Computed values

## CdSeTe (90% Te) (P6₃mc, #186), random substitutional alloy
r2SCAN+rVV10 results
average volume per atom: 34.0 Å3/atom

## NbNi₀.₇₅Cr₀.₂₅P (Pnma, #62), random substitutional alloy
r2SCAN meta-GGA results
average volume per atom: 13.0 Å3/atom

## Ti₀.₇₅Mn₀.₂₅B₂ (P6/mmm, #191), random substitutional alloy
r2SCAN meta-GGA results
average volume per atom: 8.4 Å3/atom

## Ni₀.₅Zn₀.₅CO₃ (R3̄c, #167), random substitutional alloy
r2SCAN+U results
average volume per atom: 9.2 Å3/atom

## monoclinic Ba₂GeSe₄ (P2₁/m, #11)
r2SCAN+rVV10 results
average volume per atom: 30.7 Å3/atom
observed: volume 30.72 Å³/atom (diffraction)

## Ni₀.₉₃₈Cu₀.₀₆₂O (Fm3̄m, #225), random substitutional alloy
r2SCAN+U results
average volume per atom: 9.2 Å3/atom

## α-quartz-type GaAsO₄
r2SCAN meta-GGA results
average volume per atom: 13.8 Å3/atom
observed: volume 13.61 Å³/atom (173 K, diffraction)

## monoclinic As₂Se₃ (P2₁/c, #14)
r2SCAN+rVV10 results
average volume per atom: 26.1 Å3/atom
observed: volume 25.93 Å³/atom (diffraction)

## 2H-VS₂
r2SCAN+rVV10 results
average volume per atom: 17.7 Å3/atom

## monoclinic BiInS (C2/m, #12)
r2SCAN+rVV10 results
average volume per atom: 29.9 Å3/atom

## 1T-TaS₂ (P3̄m1, #164)
r2SCAN+rVV10 results
average volume per atom: 19.5 Å3/atom
observed: TaS2 (Fmm2): volume 35.06 Å³/atom (diffraction)

## trigonal CuTaNbS₄ (P3m1, #156)
r2SCAN+rVV10 results
average volume per atom: 17.7 Å3/atom

## 2H-WSe₂
r2SCAN+rVV10 results
average volume per atom: 20.7 Å3/atom
observed: volume 20.26 Å³/atom (diffraction)

## monoclinic Rb₂Mo₂O₅(C₂O₄)₂·2H₂O (P2₁/c, #14)
r2SCAN+rVV10 results
average volume per atom: 13.2 Å3/atom

## tetragonal Ba₆Fe₂₅S₂₇ (P4̄m2, #115)
r2SCAN meta-GGA results
average volume per atom: 19.3 Å3/atom
observed: Ba6Fe25S27 (Pm-3m): volume 18.33 Å³/atom (150 K, diffraction)

## In0.625Ga0.375Se (R3m), random alloy
r2SCAN+rVV10 results
average volume per atom: 27.6 Å3/atom

## GaAlAs (63.6% Ga) (F4̄3m, #216), random substitutional alloy
r2SCAN meta-GGA results
average volume per atom: 22.8 Å3/atom

## Mn₀.₂₅In₀.₇₅Pd₃ (I4/mmm, #139), random substitutional alloy
r2SCAN meta-GGA results
average volume per atom: 15.7 Å3/atom

## SiGe (50% Ge) (Fd3̄m, #227), random substitutional alloy
r2SCAN meta-GGA results
average volume per atom: 21.4 Å3/atom

## rhombohedral CaFe₂Ti₂(PO₄)₆ (R3, #146)
r2SCAN meta-GGA results
average volume per atom: 12.3 Å3/atom

## SrP2 (P21/c)
r2SCAN meta-GGA results
average volume per atom: 24.5 Å3/atom

## Cr₀.₅Ti₀.₅B₂ (P6/mmm, #191), random substitutional alloy
r2SCAN meta-GGA results
average volume per atom: 8.2 Å3/atom

## rhombohedral Zr₃NbC₄ (R3̄m, #166)
r2SCAN meta-GGA results
average volume per atom: 12.6 Å3/atom

## Al0.254Rh0.746 (Fm-3m), random alloy
r2SCAN meta-GGA results
average volume per atom: 13.7 Å3/atom

## BaCa2MgSi2O8 (P-3)
r2SCAN meta-GGA results
average volume per atom: 12.4 Å3/atom
observed: volume 12.38 Å³/atom (diffraction)

## YBiIr2O7 (Fd-3m), random alloy
r2SCAN meta-GGA results
average volume per atom: 12.2 Å3/atom

## Mn₀.₅Co₀.₅Sn₂ (I4/mcm, #140), random substitutional alloy
r2SCAN meta-GGA results
average volume per atom: 19.7 Å3/atom

## monoclinic Sm₂OS₂ (P2₁/c, #14)
r2SCAN meta-GGA results
average volume per atom: 20.6 Å3/atom

## Sc5SiO5 (C2/m)
r2SCAN meta-GGA results
average volume per atom: 14.3 Å3/atom

## monoclinic SnTaSe₄ (C2/c, #15)
r2SCAN+rVV10 results
average volume per atom: 26.6 Å3/atom

## Sb₂S₀.₃₁₂Se₂.₆₈₈ (Pnma, #62), random substitutional alloy
r2SCAN+rVV10 results
average volume per atom: 27.6 Å3/atom

## tetragonal K₄ThMo₄O₁₆ (I4₁/a, #88)
r2SCAN meta-GGA results
average volume per atom: 17.8 Å3/atom
observed: volume 17.54 Å³/atom (293 K, diffraction)